Compound, Symmetry, Case, observed, Method, Remark, Result
NbSSe, -, "Bi_Nb center in a sheet, 14.3% Bi-doped", -, PBE, -, "near-Fermi-level density of states (DOS, window half-width ≈ 0.4 eV) 0.472 states/eV per atom"
HfZrTi2Si8, Cm, "Nb substituting for Ti, 1 in 4", -, r2SCAN+SOC, -, "near-Fermi-level density of states (DOS, window half-width ≈ 0.4 eV) 0.300 states/eV per atom"
Cu2GeSe3, Cm, "In_Ge center, 1-in-5 replacement", -, PBEsol, -, "near-Fermi-level density of states (DOS, window half-width ≈ 0.4 eV) 0.231 states/eV per atom"
NiFeLi2O4, I-4m2, -, -, LDA, doubtful, "near-Fermi-level density of states (DOS, window half-width ≈ 0.4 eV) 0.540 states/eV per atom; spin polarisation of the electronic states near the Fermi level -40.09 %"
CoPtPd4Ni2, R3m, -, -, WC, -, "near-Fermi-level density of states (DOS, window half-width ≈ 0.4 eV) 1.359 states/eV per atom; spin polarisation of the electronic states near the Fermi level -47.19 %; max. atomic spin moment ms 1.963 μB"
Hg2Mg3Li3, P-6m2, "Al_Hg center (site 2 of 2), 1-in-6 replacement", -, PBEsol, doubtful, "near-Fermi-level density of states (DOS, window half-width ≈ 0.4 eV) 0.338 states/eV per atom"
pyrite-type PdAs2, -, "Pt_Pd center, 1-in-8 replacement", -, PBEsol, -, "near-Fermi-level density of states (DOS, window half-width ≈ 0.4 eV) 0.219 states/eV per atom"
PbSiGe2, P3m1, "neutral V_Pb center (next to 4 Ge), 32-atom simulation cell", -, PBE, -, "near-Fermi-level density of states (DOS, window half-width ≈ 0.4 eV) 0.303 states/eV per atom"
NbTa5C6, C2/m, -, -, PBE, -, "near-Fermi-level density of states (DOS, window half-width ≈ 0.4 eV) 0.328 states/eV per atom"
NbWS2Se2, P3m1, "Cr_Nb center, 1-in-4 replacement", -, PBE+D3(BJ), -, "near-Fermi-level density of states (DOS, window half-width ≈ 0.4 eV) 0.303 states/eV per atom; spin polarisation of the electronic states near the Fermi level -29.34 %; total magnetization of the cell 1.895 μB; max. atomic spin moment ms 1.409 μB"
Zr2Hf2CN3, R-3m, "W_Zr center, 1-in-8 replacement", -, r2SCAN, -, "near-Fermi-level density of states (DOS, window half-width ≈ 0.4 eV) 0.250 states/eV per atom"
Pb2K, Fd-3m, -, -, PBEsol, "doubtful: the k-mesh, or the interpolation on it, may be too coarse", "near-Fermi-level density of states (DOS, window half-width ≈ 0.4 eV) 0.387 states/eV per atom"
Mo2W2TaN5, P-6m2, "neutral V_Mo center, 40-atom simulation cell", -, PBE, -, "near-Fermi-level density of states (DOS, window half-width ≈ 0.4 eV) 0.444 states/eV per atom"
ordered Si0.5Ge0.125Sn0.375, P2, "neutral V_Si center (site 2 of 3), 32-atom simulation cell", -, r2SCAN, -, "near-Fermi-level density of states (DOS, window half-width ≈ 0.4 eV) 0.181 states/eV per atom"
TiHf2N3, I4/mmm, "Zr_Hf center, 1-in-10 replacement", -, PBE, -, "near-Fermi-level density of states (DOS, window half-width ≈ 0.4 eV) 0.368 states/eV per atom"
AgMgSb, I-4m2, "neutral H_i center, (001)-oriented, in-plane biaxial strain of +1.2%, supercell size 24 atoms", -, TPSS, -, "near-Fermi-level density of states (DOS, window half-width ≈ 0.4 eV) 0.177 states/eV per atom"
TaTiCN, R3m, "O_N center, 25% O-doped", -, PBEsol, -, "near-Fermi-level density of states (DOS, window half-width ≈ 0.4 eV) 0.320 states/eV per atom"
TiSb2, I4/mcm, "Ga_Sb center, 1-in-16 replacement", -, PBEsol, -, "near-Fermi-level density of states (DOS, window half-width ≈ 0.4 eV) 0.463 states/eV per atom"
PtMg2Li, R-3m, +2% biaxial strain in the (111) plane, -, LAK, -, "near-Fermi-level density of states (DOS, window half-width ≈ 0.4 eV) 0.331 states/eV per atom"
MnB2, P6/mmm, -, "ordered moment = 2.6 μB (for Mn, by neutron diffraction)", LDA, -, "near-Fermi-level density of states (DOS, window half-width ≈ 0.4 eV) 0.321 states/eV per atom; max. atomic spin moment ms 1.978 μB"
PtPd3Ge2Si2, Pm, -, -, SCAN, -, "near-Fermi-level density of states (DOS, window half-width ≈ 0.4 eV) 0.249 states/eV per atom"
Ni4LaNaSi2, P-6m2, "neutral La_i center, 32-atom simulation cell", -, PBEsol, -, "near-Fermi-level density of states (DOS, window half-width ≈ 0.4 eV) 0.630 states/eV per atom"
NbZrHfN3, C2, -, -, revPBE, -, "near-Fermi-level density of states (DOS, window half-width ≈ 0.4 eV) 0.338 states/eV per atom"
D022 Al3Ta, -, -, -, PBEsol, -, "near-Fermi-level density of states (DOS, window half-width ≈ 0.4 eV) 0.190 states/eV per atom"
W2MoCrN4, P-3m1, "O substituting for N (next to 3 Cr and 3 W), 25% O", -, PBEsol, doubtful, "near-Fermi-level density of states (DOS, window half-width ≈ 0.4 eV) 0.575 states/eV per atom"
ordered Hf0.25Ti0.75N, Pm-3m, "neutral O_i center, 32-atom simulation cell", -, r2SCAN, -, "near-Fermi-level density of states (DOS, window half-width ≈ 0.4 eV) 0.403 states/eV per atom"
AlFe, R-3m, -, AlFe (Pm-3m): ordered moment = 0 μB (for Fe), PBEsol, -, "near-Fermi-level density of states (DOS, window half-width ≈ 0.4 eV) 1.066 states/eV per atom; spin polarisation of the electronic states near the Fermi level -62.55 %; max. atomic spin moment ms 0.721 μB; intraband plasma frequency ωp (isotropic average) 5.917 eV; unscreened plasma energy in the basal plane 5.919 eV; ħω_p,c 5.913 eV"
Si6Ge5Sn, P3m1, "Al_Si center (site 3 of 6), 16.7% Al-doped", -, PW91, -, "near-Fermi-level density of states (DOS, window half-width ≈ 0.4 eV) 0.147 states/eV per atom"
Zr2HfN3, P-3m1, -, -, MS2, -, "near-Fermi-level density of states (DOS, window half-width ≈ 0.4 eV) 0.303 states/eV per atom"
SrSn2Pb, P4/mmm, -, -, WC, doubtful, "near-Fermi-level density of states (DOS, window half-width ≈ 0.4 eV) 0.454 states/eV per atom"
Cd3SSe2, P-3m1, -, -, PBE, doubtful, "near-Fermi-level density of states (DOS, window half-width ≈ 0.4 eV) 0.139 states/eV per atom"
TiMoN2, P-3m1, "neutral B interstitial, 36-atom cell", -, PBEsol, -, "near-Fermi-level density of states (DOS, window half-width ≈ 0.4 eV) 0.300 states/eV per atom"